Simulation summary

Formula	Space group	Case	experiment	Method	Remark	Mean atomic volume [Å³ per atom]
cubic In1 Mg1 Ni1 Pt1	F-43m	under uniaxial strain of -1% in the [111] direction	-	optB88-vdW	-	16.2
hexagonal Cd1 Te1	P6422	-	Cd1 Te1 (F-43m): volume 34.01 Å³/atom (diffraction)	Stillinger-Weber (force field)	-	32.1
Al2SiO5	Pnnm	-	volume 10.70 Å³/atom (298 K, diffraction)	DFT-r2SCAN	-	10.7
hexagonal Au1 Sb3 Sr2 Zn2	P63/mmc	pressure: 0.5 GPa	-	DFT-PBEsol	-	26.7
cubic Ba1 Hg1 Si1 Sr1	F-43m	-	-	PET-OMAD-S (machine-learned potential)	-	30.4
cubic La1 Mn2	Fd-3m	-	-	DFT (LDA)	not the ground state; doubtful	15.7
trigonal Ge2 La1 Ni2 Ti1	P-3m1	(0001) in-plane biaxial strain of +1%	-	DFT-r2SCAN	-	17.5
cubic Cd1 K1 Rb1 Te1	F-43m	-	-	DFT-r2SCAN	-	38.6
HCl	Fm-3m	at 1.5 GPa	HCl (Cmc21) at ambient pressure: volume 19.77 Å³/atom (diffraction)	rev-vdW-DF2	-	11.2
MoSe2	C2/m	at 1 GPa	-	GFN1-xTB (tight binding)	doubtful: it relaxed to a cell whose proportions differ from the given one's by over 8%	19.8
tetragonal C1 Ge1 Sn2	I-42d	-	-	DFT-PBEsol	-	21.3
tetragonal Ga10 Nb1 Ni2 Ta1 Ti2	I4/mmm	-	-	DFT-PBEsol	-	15.0
orthorhombic Tl1 Zr5	Cmmm	-	-	DFT-PBEsol	-	22.0
P	R-3m	at 4 GPa	P (Cmce) at ambient pressure: volume 19.03 Å³/atom (293 K, diffraction)	DFT (LDA)	-	17.7
hexagonal Al2 P6 Sc1	P6/mmm	-	-	DFT-PBEsol	-	17.4
monoclinic Mo3 S7 Se1 V1	Cm	under uniaxial strain of -3% in the [001] direction	-	r2SCAN+D3(BJ)	-	17.6
monoclinic Co1 Cu5 Pt1	Cm	-	-	DFT-PBEsol	-	11.9
trigonal Hf2 S1 Se3	P3m1	(0001) in-plane biaxial strain of -2%	-	PET-OMat-S+D3(BJ) (machine-learned potential)	-	22.9
tetragonal Cu4 Ni3 Rh1	I4/mmm	pressure: 5 GPa	-	DFT-r2SCAN	-	11.2
tetragonal Mg1 Pt9 Zr2	P4/mmm	(110) in-plane biaxial strain of +2%	-	HSEsol	-	15.8
TaCu4Al3	P4/mmm	-	-	DFT-HSE06	-	13.6
monoclinic Ag3 Cu5	Cm	-	-	DFT-PBEsol	-	13.5
trigonal C6H16ClN	P31c	-	volume 8.60 Å³/atom (120 K, diffraction)	r2SCAN+D3(BJ)	-	8.3
Ta2Cr3Ru	R-3m	-	-	DFT-r2SCAN	-	14.0